Relaxed structures from a DFT study of interstitial W in Sb2S3 (Pnma)

They can include metastable forms and reference structures, such as a clean host or a free molecule. Learned potentials proposed many of the starting structures, and made any amorphous part.

A periodic cell (S72Sb48W, charge +2), relaxed in r2SCAN+rVV10:
121
Lattice="0 11.4668 -11.2231 0 -11.4668 -11.2231 -11.522 0 -11.2231" pbc="T T T"
Sb -9.543 -1.165 -27.957
Sb -11.507 -4.587 -27.157
S -7.707 1.426 -27.006
S -7.649 -2.278 -26.206
Sb -9.617 2.529 -25.716
S -9.577 -5.204 -25.353
S -9.594 6.265 -25.341
S -9.626 0.507 -24.218
S -5.77 0.479 -24.217
Sb -9.49 -3.13 -23.89
Sb -5.72 -3.132 -23.87
S -11.49 -8.042 -23.463
S -7.709 3.412 -23.472
S -7.591 -4.267 -22.623
S -11.427 -4.182 -22.647
S -7.751 7.285 -22.641
Sb -3.842 1.15 -22.489
Sb -11.489 1.203 -22.452
Sb -7.66 1.16 -22.443
Sb -5.821 4.508 -21.834
Sb -9.582 -6.885 -21.623
Sb -9.61 4.576 -21.62
S -9.461 -1.417 -21.288
S -5.71 -1.414 -21.258
S -1.951 -1.412 -21.261
S -9.725 10.054 -21.289
S -5.777 2.275 -20.785
S -1.901 2.283 -20.778
S -9.617 -9.159 -20.662
S -9.576 2.301 -20.664
Sb -11.368 -2.593 -20.123
S -3.85 4.983 -20.091
Sb -7.815 8.869 -20.127
Sb -7.603 -2.56 -20.032
Sb -3.828 -2.579 -20.036
S -7.639 5.211 -19.953
S -7.683 -6.252 -19.877
S -3.834 -6.257 -19.873
S -11.506 5.212 -19.88
S -11.39 -0.559 -18.511
S -3.824 -0.561 -18.457
S -7.626 -0.549 -18.471
S -0.021 -0.544 -18.465
S -7.781 10.912 -18.524
Sb -7.689 -8.274 -18.352
Sb -11.498 3.186 -18.358
Sb -7.652 3.219 -18.398
Sb -0.015 3.224 -18.399
Sb -3.834 3.126 -18.187
S -6.007 7.961 -17.71
S -9.498 -3.495 -17.596
S -5.743 -3.483 -17.619
S -1.912 -3.481 -17.621
S -9.675 7.972 -17.596
S -9.632 -7.158 -17.118
S -5.762 -7.176 -17.087
S -1.903 -7.177 -17.091
S -9.562 4.305 -17.121
S -5.733 4.358 -17.127
S -1.94 4.367 -17.13
Sb -5.768 10.247 -16.887
Sb -9.59 -1.153 -16.766
Sb -5.726 -1.177 -16.731
Sb -1.903 -1.17 -16.743
Sb -11.428 -4.596 -15.878
Sb -7.664 -4.588 -15.925
Sb -7.733 6.866 -15.88
S -3.835 -10.072 -15.798
Sb -3.821 -4.592 -15.836
S -11.49 1.429 -15.783
S -3.839 1.516 -15.757
S -0.041 1.48 -15.753
Sb -3.813 6.851 -15.765
S -7.637 1.477 -15.749
S -3.825 9.202 -15.044
S -3.831 -2.312 -14.867
S -7.637 -2.343 -14.841
S -0.013 -2.346 -14.839
Sb -5.762 -8.971 -14.533
Sb -1.914 -8.965 -14.535
Sb -9.579 2.531 -14.492
Sb -5.772 2.575 -14.426
Sb -1.904 2.576 -14.427
S -5.715 -5.225 -14.06
S -1.938 -5.228 -14.061
S -5.716 6.264 -14.134
S -1.935 6.263 -14.13
S -1.901 -10.981 -12.993
S -9.577 0.513 -12.99
Sb -5.924 -3.053 -12.872
Sb -1.724 -3.058 -12.873
S -5.737 0.535 -12.944
S -1.94 0.534 -12.947
Sb -9.684 -3.129 -12.654
Sb -1.936 8.34 -12.64
S -3.837 -8.063 -12.293
S -7.672 3.468 -12.216
S -3.836 3.455 -12.166
S -0.003 3.464 -12.219
S -3.829 7.221 -11.368
S -0.066 7.2 -11.397
Sb -0.019 -10.298 -11.218
S -3.831 -3.763 -11.182
Sb -7.713 1.206 -11.225
Sb -3.839 1.178 -11.175
Sb -1.855 -6.951 -10.602
Sb -5.748 4.549 -10.399
Sb -1.922 4.545 -10.402
S -1.639 -1.337 -10.15
S -6.015 -1.343 -10.15
W -3.827 -1.953 -9.753
S -5.762 2.274 -9.426
S -1.913 2.271 -9.43
Sb -0.056 8.915 -8.8
S -0.034 -6.249 -8.728
Sb -3.823 -3.902 -8.037
S -3.818 -0.928 -7.536
Sb -3.833 3.191 -7.125
S -1.648 -3.501 -6.446
Sb -1.829 -1.232 -5.566
S -0.002 -2.268 -3.751

A periodic cell (S72Sb48W), relaxed in r2SCAN+rVV10:
121
Lattice="0 11.4668 -11.2231 0 -11.4668 -11.2231 -11.522 0 -11.2231" pbc="T T T"
Sb -9.564 -1.178 -28.042
S -7.676 1.482 -27.015
S -11.501 1.49 -26.914
S -11.498 -2.29 -26.311
S -7.699 -2.258 -26.327
Sb -9.556 2.592 -25.712
S -9.597 -5.224 -25.533
S -9.649 6.275 -25.515
S -5.761 0.501 -24.288
S -9.59 0.509 -24.234
Sb -9.624 -3.204 -24.033
Sb -5.768 -3.126 -23.961
S -7.641 3.427 -23.414
S -11.493 3.469 -23.428
S -7.679 -4.293 -22.76
S -7.721 7.239 -22.768
Sb -7.76 1.123 -22.602
Sb -3.761 1.125 -22.591
Sb -11.451 -10.236 -22.35
Sb -9.616 -6.864 -21.623
Sb -9.532 4.527 -21.635
Sb -5.771 4.917 -21.476
S -5.763 -1.571 -21.397
S -9.57 -1.468 -21.387
S -1.962 -1.464 -21.386
S -9.63 10.056 -21.373
S -9.607 2.246 -20.754
S -1.923 2.247 -20.753
S -9.657 -9.152 -20.677
Sb -7.704 -2.669 -20.178
Sb -3.824 -2.668 -20.176
S -5.766 1.616 -20.195
Sb -7.692 8.947 -20.129
S -7.707 -6.255 -19.899
S -3.819 -6.257 -19.901
S -11.453 5.216 -19.896
S -7.52 5.193 -19.717
S -4.02 5.194 -19.723
W -5.766 3.468 -19.102
S -7.667 -0.655 -18.593
S -3.863 -0.656 -18.59
S -11.5 -0.501 -18.615
S -0.03 -0.496 -18.612
S -7.679 10.958 -18.591
Sb -7.689 -8.279 -18.373
Sb -11.511 3.226 -18.325
Sb -0.013 3.233 -18.329
Sb -8.199 2.346 -18.019
Sb -3.334 2.347 -18.021
S -9.611 8.048 -17.855
S -9.62 -3.455 -17.812
S -5.767 -3.514 -17.774
S -1.916 -3.458 -17.81
S -5.767 8.04 -17.827
S -9.585 -7.153 -17.1
S -5.762 -7.169 -17.146
S -1.943 -7.152 -17.103
S -9.576 4.29 -17.119
S -1.954 4.29 -17.123
Sb -9.64 -1.162 -16.896
Sb -1.884 -1.163 -16.9
S -5.768 4.464 -16.854
Sb -5.765 -1.252 -16.798
Sb -5.765 10.306 -16.818
Sb -0.001 -4.556 -16.068
Sb -7.668 6.893 -16.098
Sb -3.875 6.895 -16.106
Sb -7.693 -4.576 -16.031
Sb -3.847 -4.572 -16.027
S -3.849 -9.988 -15.798
S -7.615 1.559 -15.685
S -3.914 1.558 -15.688
S -7.694 -2.308 -15.05
S -3.832 9.205 -15.104
S -3.842 -2.306 -15.047
Sb -5.765 3.089 -14.747
Sb -5.765 -8.902 -14.509
Sb -1.98 -8.876 -14.494
Sb -1.828 2.646 -14.391
Sb -9.699 2.651 -14.388
S -5.77 -5.212 -14.277
S -1.889 -5.193 -14.291
S -1.942 6.241 -14.308
S -5.766 6.343 -14.312
S -1.939 -10.956 -13.008
S -9.581 0.582 -12.99
S -1.953 0.577 -12.99
S -5.762 0.669 -13.011
Sb -9.634 -3.153 -12.791
Sb -1.907 -3.152 -12.794
Sb -5.767 -3.136 -12.816
Sb -1.912 8.262 -12.812
S -3.892 -8.03 -12.168
S -0.037 -7.99 -12.203
S -7.724 3.515 -12.156
S -3.801 3.514 -12.151
S -0.005 -4.278 -11.515
S -3.816 -4.23 -11.546
S -3.852 7.174 -11.537
S -0.009 7.19 -11.51
Sb -7.596 1.186 -11.302
Sb -3.931 1.179 -11.304
Sb -0.076 1.225 -11.126
Sb -5.764 4.566 -10.46
Sb -2.01 -6.946 -10.435
Sb -1.919 4.588 -10.41
S -5.768 -1.428 -10.161
S -1.906 -1.417 -10.153
S -5.767 2.311 -9.465
S -1.869 2.308 -9.45
Sb -3.84 -2.522 -8.901
Sb -0.005 -2.54 -8.888
Sb -0.004 8.93 -8.885
S -0.068 -6.249 -8.674
S -3.853 -0.507 -7.373
Sb -3.834 3.186 -7.152
S -1.925 -3.417 -6.637
Sb -1.968 -1.177 -5.603
Sb -0.023 -4.561 -4.839
S -0.034 1.496 -4.468
S -0.037 -2.292 -3.869

A periodic cell (S72Sb48W, charge -2), relaxed in r2SCAN+rVV10:
121
Lattice="0 11.4668 -11.2231 0 -11.4668 -11.2231 -11.522 0 -11.2231" pbc="T T T"
S -11.384 -0.186 -30.045
Sb -9.357 -1.164 -27.857
S -7.723 1.519 -27.059
S -7.653 -2.15 -26.32
S -11.299 -2.358 -26.14
Sb -9.517 2.773 -25.799
S -9.506 -5.357 -25.539
S -9.554 6.367 -25.487
S -5.849 0.527 -24.392
S -9.643 0.625 -24.292
Sb -9.614 -3.26 -24.2
Sb -5.816 -3.075 -23.852
S -11.466 -8.163 -23.746
S -11.518 3.545 -23.478
S -7.653 3.504 -23.535
Sb -11.5 -10.411 -22.739
S -7.595 -4.321 -22.66
Sb -3.899 1.109 -22.727
S -11.506 7.37 -22.719
Sb -11.459 1.248 -22.551
Sb -7.666 1.252 -22.517
Sb -9.461 4.634 -21.706
Sb -5.602 4.571 -21.701
Sb -9.721 -6.925 -21.606
S -9.66 -1.4 -21.436
S -5.945 -1.438 -21.444
S -9.458 10.043 -21.37
S -1.806 2.124 -21.124
S -2.028 -1.109 -21.006
S -9.697 -9.269 -20.853
S -5.672 2.246 -20.913
S -9.521 2.36 -20.765
Sb -7.804 -2.573 -20.193
Sb -4.014 -2.491 -20.116
Sb -7.591 8.958 -20.117
S -7.817 -6.266 -19.953
S -3.873 -6.162 -19.973
S -7.508 5.237 -19.991
S -11.455 5.283 -19.993
Sb -11.449 8.971 -19.992
S -3.728 5.031 -19.948
W -2.153 0.737 -19.239
S -4.256 -0.224 -18.928
S -7.781 -0.524 -18.598
S -7.57 10.977 -18.559
Sb -11.502 3.234 -18.502
Sb -7.59 3.285 -18.261
Sb -7.742 -8.237 -18.22
Sb -0.413 2.667 -18.056
Sb -3.704 2.69 -18.038
S -9.66 8.221 -17.968
S -5.767 -3.314 -17.888
S -1.79 -3.196 -17.902
S -9.663 -3.465 -17.772
S -5.671 8.05 -17.805
S -5.731 -7.097 -17.218
S -1.88 -7.126 -17.238
S -9.613 4.358 -17.239
Sb -1.604 -0.758 -17.036
S -2.026 4.278 -17.007
S -9.343 -6.989 -16.891
Sb -9.631 -1.128 -16.91
Sb -5.669 10.344 -16.869
S -6.158 4.583 -16.776
Sb -5.909 -1.136 -16.708
Sb -0.052 -4.449 -16.2
Sb -7.788 -4.592 -16.086
Sb -3.893 -4.42 -16.139
Sb -3.845 6.954 -16.096
Sb -7.576 6.735 -16.02
S -3.863 -9.956 -15.904
S -11.443 1.501 -15.897
S -7.572 1.462 -15.869
S -3.826 1.472 -15.67
S -0.017 1.543 -15.685
S -7.673 -2.219 -15.091
S -3.848 -2.191 -15.118
S -3.785 9.207 -15.061
Sb -1.875 -8.898 -14.59
Sb -5.687 -8.846 -14.563
Sb -9.595 2.577 -14.534
Sb -5.827 2.62 -14.459
S -5.691 -5.172 -14.379
S -1.917 -5.127 -14.444
Sb -1.95 2.687 -14.357
S -5.771 6.37 -14.261
S -1.939 6.299 -14.236
S -1.921 -11.03 -13.258
S -9.437 0.485 -13.164
S -5.708 0.554 -12.996
S -1.905 0.589 -12.979
Sb -5.69 -3.126 -12.902
Sb -1.894 -3.13 -12.893
Sb -1.886 8.393 -12.923
Sb -9.531 -3.062 -12.683
S -3.817 -8.099 -12.477
S -7.681 3.456 -12.26
S -3.838 3.511 -12.245
S -0.015 -4.252 -11.622
S -3.793 -4.224 -11.605
S -7.602 -4.233 -11.548
S -3.819 7.391 -11.469
Sb -7.743 1.208 -11.229
Sb -3.892 1.25 -11.23
Sb -5.886 4.607 -10.464
Sb -1.91 4.66 -10.471
Sb -1.891 -6.769 -10.34
S -5.672 -1.39 -10.172
S -1.899 -1.386 -10.214
S -5.789 2.322 -9.499
S -1.915 2.413 -9.485
Sb -3.795 -2.533 -8.967
Sb -0.019 -2.542 -9.011
S -0.074 -6.366 -8.696
S -3.752 -0.525 -7.4
S -0.007 -0.547 -7.413
Sb -3.824 3.259 -7.287
S -1.896 -3.454 -6.544
Sb -1.897 -1.155 -5.596
Sb -0.018 -4.555 -4.824
S -0.023 -2.302 -3.802

A periodic cell (S72Sb48W, charge -4), relaxed in r2SCAN+rVV10:
121
Lattice="0 11.4668 -11.2231 0 -11.4668 -11.2231 -11.522 0 -11.2231" pbc="T T T"
S -11.378 -0.052 -30.089
Sb -9.406 -1.237 -27.876
Sb -11.447 -4.483 -27.372
S -7.788 1.53 -27.053
S -7.678 -2.118 -26.27
S -11.346 -2.38 -26.051
Sb -9.543 2.881 -25.892
S -9.507 -5.318 -25.479
S -9.546 6.393 -25.442
S -5.916 0.54 -24.42
S -9.71 0.643 -24.309
Sb -9.667 -3.215 -24.151
S -11.504 -8.183 -23.752
Sb -5.904 -2.945 -23.769
S -7.697 3.53 -23.542
S -11.511 3.595 -23.395
S -11.5 7.379 -22.781
Sb -3.976 1.084 -22.731
S -7.587 7.221 -22.739
S -7.623 -4.315 -22.615
Sb -11.511 1.244 -22.58
Sb -7.758 1.23 -22.57
Sb -9.523 4.574 -21.774
Sb -9.751 -6.922 -21.569
S -6.053 -1.383 -21.559
Sb -5.644 4.568 -21.625
S -9.346 10.068 -21.514
S -9.688 -1.386 -21.399
S -1.865 2.072 -21.145
S -2.032 -1.153 -21.017
S -5.678 2.202 -20.954
S -9.725 -9.287 -20.866
S -9.516 2.359 -20.73
Sb -3.572 -3.074 -20.425
Sb -7.753 -2.62 -20.359
Sb -7.638 8.919 -20.244
S -11.478 5.259 -19.966
S -7.893 -6.282 -19.92
S -3.912 -6.208 -19.942
S -3.725 4.972 -19.903
S -7.448 5.227 -19.95
W -2.234 0.699 -19.256
S -4.312 -0.286 -18.967
S -11.495 -0.544 -18.602
S -7.732 -0.541 -18.58
S -7.638 10.919 -18.56
Sb -11.498 3.199 -18.421
Sb -7.782 -8.266 -18.237
Sb -7.536 3.29 -18.22
Sb -0.405 2.479 -18.117
Sb -3.794 2.612 -18.089
S -5.739 -3.39 -17.787
S -1.762 -3.226 -17.756
S -5.683 8.031 -17.753
S -9.658 8.086 -17.802
S -9.643 -3.462 -17.707
S -5.779 -7.113 -17.217
S -1.898 -7.141 -17.218
S -9.595 4.369 -17.229
Sb -1.49 -0.751 -17.09
S -9.414 -7.045 -16.893
Sb -9.532 -1.116 -16.887
Sb -5.796 -1.093 -16.88
S -2.12 4.201 -16.949
Sb -5.728 10.343 -16.905
S -6.159 4.574 -16.683
Sb -3.834 -4.438 -16.07
Sb -11.388 -4.581 -15.966
Sb -7.67 -4.504 -16.042
Sb -7.556 6.808 -15.974
Sb -3.826 6.93 -16.027
S -3.909 -9.941 -15.892
S -11.414 1.525 -15.91
S -7.56 1.472 -15.833
S -3.833 1.428 -15.654
S -0.076 1.535 -15.664
S -7.641 -2.198 -15.068
S -3.805 -2.236 -15.001
S -3.768 9.22 -15.02
Sb -5.722 -8.822 -14.567
Sb -2.006 2.789 -14.588
Sb -1.891 -8.902 -14.544
Sb -9.586 2.597 -14.532
Sb -5.828 2.637 -14.43
S -5.69 -5.162 -14.319
S -1.917 -5.199 -14.333
S -1.937 6.319 -14.193
S -5.753 6.415 -14.199
S -1.91 -11.066 -13.285
S -9.442 0.498 -13.169
Sb -1.847 8.528 -13.121
S -5.688 0.536 -12.983
S -1.93 0.655 -12.973
Sb -1.909 -3.181 -12.884
Sb -5.65 -3.088 -12.891
S -3.821 -8.15 -12.533
Sb -9.445 -2.925 -12.54
S -7.678 3.453 -12.271
S -3.886 3.536 -12.157
Sb -0.006 -10.429 -11.503
S -3.828 -4.214 -11.525
S -0.002 -4.248 -11.543
S -3.856 7.393 -11.526
Sb -7.751 1.172 -11.241
Sb -3.855 1.23 -11.242
Sb -5.876 4.538 -10.477
Sb -1.935 4.659 -10.425
Sb -1.91 -6.8 -10.332
S -5.663 -1.396 -10.131
S -1.908 -1.393 -10.141
S -5.825 2.305 -9.443
S -1.935 2.41 -9.442
Sb -0.652 8.224 -9.084
Sb -0.022 -2.547 -8.956
Sb -3.794 -2.569 -8.936
S -0.11 -6.395 -8.677
S -3.793 -0.524 -7.387
Sb -3.852 3.208 -7.238
S -1.898 -3.441 -6.545
Sb -1.897 -1.16 -5.622
S -0.037 -2.292 -3.754

A periodic cell (S72Sb48W, charge +6), relaxed in r2SCAN+rVV10:
121
Lattice="0 11.4668 -11.2231 0 -11.4668 -11.2231 -11.522 0 -11.2231" pbc="T T T"
S -11.481 -0.428 -29.791
Sb -9.49 -1.083 -28.213
S -7.755 1.451 -27.133
S -11.478 -2.257 -26.335
S -7.72 -2.307 -26.266
Sb -9.589 2.55 -25.775
S -9.672 -5.195 -25.489
S -9.527 6.258 -25.48
S -5.828 0.44 -24.589
Sb -5.888 -3.092 -24.228
S -9.617 0.488 -24.237
Sb -9.639 -3.181 -23.888
S -11.49 3.414 -23.43
S -7.59 3.366 -23.447
Sb -3.847 1.095 -23.319
S -7.668 -4.185 -22.75
S -7.601 7.096 -22.696
Sb -11.418 -10.384 -22.564
Sb -7.793 1.099 -22.556
Sb -9.729 -6.978 -21.765
Sb -9.495 4.505 -21.751
Sb -5.679 4.474 -21.654
S -9.67 -1.541 -21.334
S -5.49 -1.176 -21.342
S -2.21 -1.181 -21.341
S -9.527 9.927 -21.334
S -9.704 -9.273 -20.784
S -9.503 2.207 -20.774
Sb -3.85 -2.928 -20.697
S -5.611 2.02 -20.679
S -2.068 2.004 -20.683
W -3.852 0.483 -20.541
Sb -7.585 8.839 -20.171
S -7.797 -6.254 -19.998
S -3.847 -6.206 -19.981
S -7.537 5.058 -19.98
S -11.421 5.22 -19.991
S -3.84 5.041 -19.9
Sb -7.849 -2.56 -19.838
Sb -11.355 8.907 -19.844
S -7.576 10.933 -18.671
S -7.719 -0.431 -18.561
Sb -7.741 -8.273 -18.474
S -3.849 -0.235 -18.485
Sb -11.457 3.195 -18.47
Sb -7.623 3.122 -18.275
Sb -0.056 3.118 -18.266
S -9.546 -3.364 -18.026
Sb -3.837 3.151 -17.981
S -9.648 8.106 -18.04
S -5.758 -3.367 -17.798
S -1.923 -3.362 -17.813
S -5.741 8.004 -17.796
S -9.678 -7.166 -17.182
S -5.825 -7.164 -17.228
S -1.863 -7.168 -17.226
S -9.521 4.305 -17.187
Sb -9.69 -1.078 -16.993
S -5.792 4.367 -17.022
S -1.883 4.37 -17.018
Sb -5.721 10.307 -16.889
Sb -5.919 -1.235 -16.569
Sb -1.731 -1.22 -16.612
Sb -3.834 6.977 -16.232
Sb -7.595 -4.594 -16.051
Sb -3.83 -4.519 -16.14
S -3.845 -9.917 -15.983
Sb -0.065 -4.583 -16.045
Sb -11.498 -4.638 -15.882
S -11.453 1.455 -15.91
Sb -7.694 6.843 -15.9
S -7.679 1.46 -15.741
S -0.004 1.454 -15.733
S -3.838 1.556 -15.693
S -7.714 -2.276 -15.097
S -3.836 -2.266 -15.076
S -3.837 9.149 -15.059
S -11.482 -2.323 -15.015
Sb -5.8 -8.815 -14.787
Sb -1.885 -8.811 -14.793
Sb -9.617 2.55 -14.545
S -5.749 -5.209 -14.365
S -1.915 -5.199 -14.365
Sb -5.79 2.605 -14.372
Sb -1.898 2.604 -14.361
S -5.803 6.25 -14.29
S -1.889 6.249 -14.285
S -1.87 -11.028 -13.367
S -9.584 0.481 -13.025
S -5.747 0.516 -12.982
S -1.932 0.516 -12.975
Sb -1.796 8.384 -13.012
Sb -9.562 -3.195 -12.665
Sb -5.736 -3.217 -12.731
Sb -1.931 -3.212 -12.721
S -3.845 -8.019 -12.554
S -0.091 -8.119 -12.239
S -7.714 3.406 -12.217
S -3.843 3.449 -12.244
S -3.854 7.25 -11.642
S -3.831 -4.396 -11.549
S -0.061 -4.368 -11.474
S -0.019 7.287 -11.525
Sb -7.655 1.148 -11.196
Sb -3.847 1.184 -11.24
Sb -0.038 1.157 -11.186
Sb -5.841 4.595 -10.479
Sb -1.857 4.603 -10.476
Sb -2.024 -7.014 -10.417
S -5.699 -1.474 -10.215
S -1.967 -1.476 -10.215
S -5.795 2.326 -9.478
S -1.894 2.333 -9.473
Sb -3.837 -2.595 -8.92
Sb -0.086 -2.634 -8.95
S -0.145 -6.424 -8.762
S -3.831 -0.547 -7.404
S -0.093 -0.542 -7.443
Sb -3.844 3.212 -7.284
S -1.928 -3.467 -6.562
Sb -1.945 -1.162 -5.658

A periodic cell (S72Sb48W, charge -3, atomic moments summing to 0.8 μB), relaxed in r2SCAN+rVV10:
121
Lattice="0 11.4668 -11.2231 0 -11.4668 -11.2231 -11.522 0 -11.2231" pbc="T T T"
S -11.428 -0.203 -30.011
Sb -9.38 -1.259 -27.871
Sb -11.447 -4.489 -27.365
S -7.743 1.515 -27.052
S -7.653 -2.149 -26.265
S -11.335 -2.382 -26.06
Sb -9.51 2.841 -25.871
S -9.511 -5.322 -25.496
S -9.537 6.383 -25.447
S -5.881 0.533 -24.409
S -9.677 0.63 -24.314
Sb -9.641 -3.23 -24.145
Sb -5.893 -2.979 -23.769
S -11.503 -8.165 -23.703
S -7.675 3.509 -23.55
S -11.515 -4.263 -22.765
S -11.498 7.37 -22.771
Sb -11.493 -10.421 -22.718
Sb -3.973 1.096 -22.696
S -7.591 7.206 -22.727
S -7.626 -4.337 -22.631
Sb -11.484 1.245 -22.576
Sb -7.727 1.209 -22.569
Sb -9.466 4.587 -21.76
Sb -9.739 -6.938 -21.585
S -6.032 -1.398 -21.572
Sb -5.625 4.557 -21.648
S -9.349 10.058 -21.505
S -9.671 -1.399 -21.408
S -2.006 -1.175 -21.101
S -1.883 2.107 -21.081
S -9.683 -9.298 -20.858
S -5.69 2.206 -20.92
S -9.541 2.344 -20.768
Sb -3.477 -3.138 -20.463
Sb -7.726 -2.596 -20.329
Sb -7.626 8.902 -20.254
S -3.908 -6.214 -19.982
S -7.505 5.196 -19.978
S -11.475 5.254 -20.002
S -7.841 -6.302 -19.934
S -3.741 5.012 -19.903
W -2.232 0.613 -19.237
S -4.289 -0.301 -18.954
S -11.5 -0.55 -18.615
S -7.719 -0.545 -18.588
S -7.622 10.902 -18.559
Sb -7.757 -8.284 -18.232
Sb -7.588 3.26 -18.224
Sb -0.374 2.424 -18.071
Sb -3.77 2.638 -18.06
S -5.717 -3.403 -17.799
S -5.667 8.009 -17.751
S -9.643 8.069 -17.8
S -9.636 -3.477 -17.719
S -1.797 -3.22 -17.721
S -5.759 -7.112 -17.206
S -1.91 -7.118 -17.233
S -9.621 4.364 -17.231
Sb -1.551 -0.781 -16.98
S -2.036 4.175 -17.01
S -9.405 -7.075 -16.911
Sb -9.548 -1.127 -16.926
Sb -5.712 10.331 -16.922
Sb -5.819 -1.156 -16.82
S -6.159 4.547 -16.746
Sb -3.808 -4.437 -16.094
Sb -11.393 -4.595 -15.986
Sb -7.662 -4.545 -16.025
Sb -7.554 6.799 -15.981
Sb -3.824 6.898 -16.041
S -3.879 -9.946 -15.891
S -11.451 1.522 -15.914
S -7.603 1.467 -15.828
S -3.827 1.444 -15.701
S -0.041 1.502 -15.671
S -7.628 -2.216 -15.073
S -3.825 -2.244 -14.99
S -3.762 9.18 -15.021
Sb -5.704 -8.829 -14.557
Sb -1.89 -8.91 -14.546
Sb -9.605 2.593 -14.533
Sb -5.842 2.645 -14.452
Sb -1.982 2.718 -14.483
S -5.689 -5.186 -14.318
S -1.909 -5.196 -14.34
S -1.915 6.287 -14.203
S -5.738 6.38 -14.216
S -1.908 -11.047 -13.247
S -9.488 0.487 -13.165
Sb -1.869 8.509 -13.164
S -5.688 0.535 -13.021
S -1.922 0.614 -13.008
Sb -1.888 -3.185 -12.88
Sb -5.643 -3.118 -12.898
S -3.827 -8.133 -12.486
Sb -9.431 -2.938 -12.535
S -7.68 3.434 -12.309
S -3.862 3.516 -12.223
S -0.006 3.565 -12.232
S -3.808 -4.228 -11.531
S -3.85 7.34 -11.54
Sb -7.738 1.171 -11.25
Sb -3.879 1.229 -11.264
Sb -5.896 4.562 -10.48
Sb -1.915 4.624 -10.489
Sb -1.887 -6.799 -10.292
S -1.896 -1.4 -10.155
S -5.66 -1.402 -10.143
S -5.806 2.295 -9.498
S -1.932 2.404 -9.475
Sb -0.564 8.25 -9.148
Sb -3.787 -2.576 -8.958
Sb -0.007 -2.565 -8.973
S -0.065 -6.4 -8.666
S -3.786 -0.537 -7.394
Sb -3.847 3.225 -7.229
Sb 0 3.214 -7.223
S -1.889 -3.462 -6.554
Sb -1.887 -1.179 -5.634
S -0.028 -2.31 -3.764

A periodic cell (S72Sb48W, charge -1, atomic moments summing to 0.7 μB), relaxed in r2SCAN+rVV10:
121
Lattice="0 11.4668 -11.2231 0 -11.4668 -11.2231 -11.522 0 -11.2231" pbc="T T T"
Sb -9.556 -1.195 -28.028
Sb -11.52 -4.568 -27.296
S -7.665 1.445 -26.968
S -11.493 1.506 -26.896
S -11.487 -2.297 -26.323
S -7.697 -2.275 -26.331
Sb -9.548 2.562 -25.649
S -9.599 -5.239 -25.534
S -9.653 6.276 -25.514
S -9.6 0.505 -24.189
S -5.757 0.492 -24.197
Sb -9.62 -3.217 -24.032
Sb -5.766 -3.141 -23.956
S -11.521 -8.017 -23.46
S -7.621 3.421 -23.344
S -7.679 -4.314 -22.765
S -7.73 7.232 -22.779
S -11.52 -4.29 -22.737
Sb -7.704 1.136 -22.47
Sb -3.824 1.137 -22.461
Sb -11.497 -10.251 -22.388
Sb -9.633 -6.9 -21.611
Sb -9.464 4.581 -21.483
Sb -5.77 4.862 -21.53
S -5.763 -1.603 -21.395
S -9.569 -1.487 -21.38
S -1.96 -1.485 -21.379
S -9.628 10.044 -21.367
S -9.621 2.257 -20.719
S -1.908 2.261 -20.71
S -9.663 -9.159 -20.642
S -5.769 1.634 -20.363
Sb -7.705 -2.693 -20.165
Sb -3.82 -2.693 -20.163
Sb -7.692 8.931 -20.13
S -7.706 -6.255 -19.877
S -3.818 -6.259 -19.882
S -11.447 5.217 -19.843
S -7.534 5.217 -19.735
S -4.01 5.216 -19.741
W -5.769 3.482 -19.113
S -7.662 -0.67 -18.6
S -3.869 -0.671 -18.6
S -11.5 -0.51 -18.614
S -0.03 -0.504 -18.614
S -7.67 10.944 -18.594
Sb -7.7 -8.283 -18.362
Sb -11.495 3.205 -18.288
Sb -0.031 3.211 -18.291
Sb -8.145 2.306 -18.013
Sb -3.39 2.309 -18.013
S -9.603 8.04 -17.859
S -9.616 -3.46 -17.812
S -5.766 -3.532 -17.774
S -1.916 -3.458 -17.812
S -5.765 8.018 -17.83
S -9.586 -7.161 -17.083
S -5.76 -7.191 -17.119
S -1.94 -7.162 -17.085
S -9.545 4.256 -17.114
S -1.986 4.259 -17.122
Sb -9.635 -1.156 -16.91
Sb -1.889 -1.152 -16.916
S -5.771 4.457 -16.874
Sb -5.763 -1.266 -16.794
Sb -5.764 10.294 -16.831
Sb -7.662 6.867 -16.103
Sb -3.876 6.871 -16.107
Sb -7.697 -4.588 -16.029
Sb -3.843 -4.586 -16.024
S -3.852 -10.024 -15.748
S -7.606 1.524 -15.671
S -3.94 1.522 -15.678
S -3.831 9.188 -15.105
S -7.691 -2.318 -15.05
S -3.843 -2.316 -15.047
Sb -5.768 3.041 -14.753
Sb -5.765 -8.931 -14.468
Sb -1.979 -8.903 -14.434
S -5.767 -5.222 -14.275
S -1.878 -5.191 -14.292
Sb -9.712 2.649 -14.335
Sb -1.819 2.646 -14.342
S -1.936 6.229 -14.308
S -5.767 6.33 -14.315
S -1.928 -10.954 -12.958
S -9.569 0.554 -12.978
S -1.971 0.552 -12.983
S -5.77 0.683 -12.977
Sb -1.894 -3.151 -12.79
Sb -9.638 -3.148 -12.788
Sb -5.766 -3.144 -12.818
Sb -1.909 8.253 -12.807
S -0.016 3.431 -12.254
S -3.913 -8.033 -12.095
S -7.728 3.514 -12.128
S -3.802 3.508 -12.126
S -3.802 -4.235 -11.557
S -3.85 7.152 -11.545
S -0.007 7.18 -11.511
Sb -7.619 1.189 -11.264
Sb -3.921 1.177 -11.271
Sb -0.036 1.202 -11.166
Sb -5.769 4.566 -10.416
Sb -1.907 4.56 -10.401
Sb -2.075 -6.893 -10.281
S -5.767 -1.444 -10.166
S -1.904 -1.428 -10.147
S -5.767 2.306 -9.436
S -1.863 2.304 -9.426
Sb -0.004 -2.552 -8.887
Sb -3.839 -2.537 -8.904
Sb -0.001 8.916 -8.882
S -0.074 -6.248 -8.622
S -3.856 -0.521 -7.374
Sb -3.825 3.183 -7.141
S -1.929 -3.428 -6.638
Sb -1.969 -1.193 -5.59
Sb -0.021 -4.574 -4.841
S -0.038 1.507 -4.449
S -0.043 -2.3 -3.878
